DFT-LDA run on NaAgTa2N4 [No. 1] finished: theoretical energy band gap = 1.56 eV
r2SCAN meta-GGA run on ordered WSe0.25Te1.75 [No. 6] finished: theoretical energy band gap = 0.93 eV
r2SCAN meta-GGA run on La3TiO4Cl5 [No. 62] finished: theoretical energy band gap = 3.95 eV
HSE06 hybrid DFT run on Mg3PbSe2Te2 [Fmm2] finished: theoretical energy band gap = 2.00 eV
HSE06 hybrid DFT run on Sc4Ir3 [No. 166], ε_[11-20] = +1%, uniaxial finished: theoretical energy band gap = 0.00 eV
HSE06 hybrid DFT run on ordered Sr0.5Ca0.5B2C2 [No. 125] finished: theoretical energy band gap = 0.94 eV
HSE06 hybrid DFT run on Cs2PdS2 [No. 36], -3.6% equibiaxial strain in (100) finished: theoretical energy band gap = 2.21 eV
SCAN run on ZrMn2Zn3 [No. 123] finished: theoretical energy band gap = 0.00 eV
HSE06 hybrid DFT run on PdTe5 [No. 12], -1% equibiaxial strain in (001) finished: theoretical energy band gap = 0.00 eV
RS-DDH run on orthorhombic SiS2 [Ibam], -4.5% biaxial strain in the (010) plane finished: theoretical energy band gap = 4.52 eV
r2SCAN meta-GGA run on Sc3RuIr2Ga3 [No. 189] finished: theoretical energy band gap = 0.00 eV
vdW-DF3-opt1 run on ZrTeFI [Pm] finished: theoretical energy band gap = 0.70 eV
TASK run on AsS [No. 225], 4.5 GPa finished: theoretical energy band gap = 0.00 eV; vs observed: AsS (realgar, P21/c) at ambient pressure: band gap = 2.5 eV
r²SCAN+rVV10 run on C7H11NO4 [P21], at 4 GPa finished: theoretical energy band gap = 4.75 eV
M05 run on K2MgZrSe3S [No. 6] finished: theoretical energy band gap = 2.78 eV
optPBE-vdW run on PtCo3Al [No. 44] finished: theoretical energy band gap = 0.00 eV
HSE06 hybrid DFT run on double perovskite NaLa2TaO6, +0.8% equibiaxial strain in (100) finished: theoretical energy band gap = 5.63 eV
r2SCAN meta-GGA run on Ag7Cu [No. 69] finished: theoretical energy band gap = 0.00 eV
HSE06 hybrid DFT run on SrY2S3 [No. 164], initially P-3m1, polymorph 1 finished: theoretical energy band gap = 0.00 eV
GW (G0W0@r²SCAN) run on SbSe2 [No. 12], +2% equibiaxial strain in (001) finished: theoretical energy band gap = 1.18 eV
DD-r²SCANH run on C6H2Cl2O4 [No. 14], +2% (001) biaxial strain, out-of-plane dimension fixed finished: theoretical energy band gap = 3.58 eV
SCAN+rVV10 run on Pd2AuIn [No. 123] finished: theoretical energy band gap = 0.00 eV
HISS+SOC run on Ag2Sn5 [No. 12] finished: theoretical energy band gap = 0.00 eV
HSE06 hybrid DFT run on WC-type NbN, sheared by +1.5% between the [11-20] and [1-100] axes finished: theoretical energy band gap = 0.00 eV; vs observed: unstrained NbN (Fm-3m): band gap = 0 eV (a metal, no gap)